Comparing methods with experiment: formation energy

NaOCN (R3m)
- calculated, HSE06: -0.988 eV/atom
- calculated, PBE: -0.953 eV/atom
- calculated, PBEsol: -0.966 eV/atom
- lab: -405 kJ/mol, or -1.05 eV/atom (formation enthalpy, 298.15 K, critically evaluated thermochemical data)

vacancy-ordered double perovskite K2TiCl6 (Fm-3m)
- calculated, r²SCAN: -2.083 eV/atom
- calculated, PBE: -1.835 eV/atom
- calculated, LDA: -2.137 eV/atom
- lab: -1747 kJ/mol, or -2.012 eV/atom (formation enthalpy)
- lab: -1761 kJ/mol, or -2.028 eV/atom (formation enthalpy, powder, 298.15 K, National Bureau of Standards evaluation of thermochemical measurements)

alpha-quartz GeO2
- calculated, PBE0: -1.687 eV/atom
- calculated, r²SCAN: -1.76 eV/atom
- calculated, PBE: -1.567 eV/atom
- lab: -131.7 kcal/mol, or -1.904 eV/atom (formation enthalpy, quartz type)
- lab: -550 kJ/mol, or -1.9 eV/atom (formation enthalpy, 298 K, thermochemical tables)
- lab: -132.3 kcal/mol, or -1.912 eV/atom (formation enthalpy, hexagonal, α-quartz type, 298 K)
- lab: -557.82 kJ/mol, or -1.9271 eV/atom (formation enthalpy, hexagonal, 298 K)

CaGeO3 (P-1)
- calculated, r²SCAN: -2.515 eV/atom
- calculated, HSE06: -2.376 eV/atom
- lab: -1280 kJ/mol, or -2.66 eV/atom (formation enthalpy, 298 K, thermochemical tables)
- lab: -1285.3 kJ/mol, or -2.6642 eV/atom (formation enthalpy, triclinic, 298 K)

Pu5Si3 (I4/mcm)
- calculated, r²SCAN: -0.593 eV/atom
- lab: -416 kJ/mol, or -0.5389 eV/atom (formation enthalpy, polycrystal, 298 K, exchange reactions)

CaMg(CO3)2 (R-3c)
- calculated, r²SCAN: -2.32 eV/atom
- lab: -2317 kJ/mol, or -2.4011 eV/atom (formation enthalpy, dolomite, 298 K, cation-disordered)

orthorhombic Bi2WO6 (Pca21)
- calculated, r²SCAN: -1.844 eV/atom
- calculated, PBE0: -1.661 eV/atom
- calculated, LDA: -2.012 eV/atom
- lab: -1441 kJ/mol, or -1.659 eV/atom (formation enthalpy, oxide-melt solution calorimetry)

CaAl2Si2O7(OH)2·H2O (Cmcm)
- calculated, PBE: -2.343 eV/atom
- calculated, HSE06: -2.458 eV/atom
- calculated, PBEsol: -2.447 eV/atom
- lab: -4846 kJ/mol for CaAl2Si2O7(OH)2(H2O), or -2.6432 eV/atom (formation enthalpy, lawsonite, 298 K)
- lab: -1162.6 kcal/mol for CaAl2Si2O8(H2O)2, or -2.6534 eV/atom (formation enthalpy, lawsonite)

Sr2PbO4 (Pbam)
- calculated, r²SCAN: -2.272 eV/atom
- calculated, PBE: -2.046 eV/atom
- calculated, r²SCAN+rVV10: -2.338 eV/atom
- lab: -1565 kJ/mol, or -2.317 eV/atom (formation enthalpy, powder, 298.15 K, isoperibol solution calorimetry in 6M HCl)

H3PO3 (Pna21)
- calculated, r²SCAN+rVV10: -1.406 eV/atom
- lab: -230.5 kcal/mol, or -1.428 eV/atom (formation enthalpy, relative to white phosphorus)

monoclinic Pb3(PO4)2
- calculated, r²SCAN: -2.063 eV/atom
- calculated, vdW-DF3-opt2: -2.016 eV/atom
- calculated, r²SCAN+rVV10: -2.11 eV/atom
- lab: -620.3 kcal/mol, or -2.069 eV/atom (formation enthalpy, single crystal, 298 K)
- lab: -2594 kJ/mol, or -2.068 eV/atom (formation enthalpy, 298.15 K)

lawrencite (FeCl2) (R-3m)
- calculated, LDA: -0.779 eV/atom
- calculated, PBEsol: -0.742 eV/atom
- calculated, HSE06: -1.315 eV/atom
- lab: -341.8 kJ/mol, or -1.181 eV/atom (formation enthalpy, lawrencite, 298 K)
- lab: -341.7 kJ/mol, or -1.18 eV/atom (formation enthalpy, lawrencite, 298.15 K)